{"formula": "VPtO₄", "sg": "Cmmm", "xc": "r2SCAN+U", "volume per atom [Å³/atom]": 10.4}
{"formula": "Li3AuS2", "sg": "Ibam", "xc": "HSE06", "volume per atom [Å³/atom]": 17.1, "lab value": "volume 17.04 Å³/atom (153 K, diffraction)"}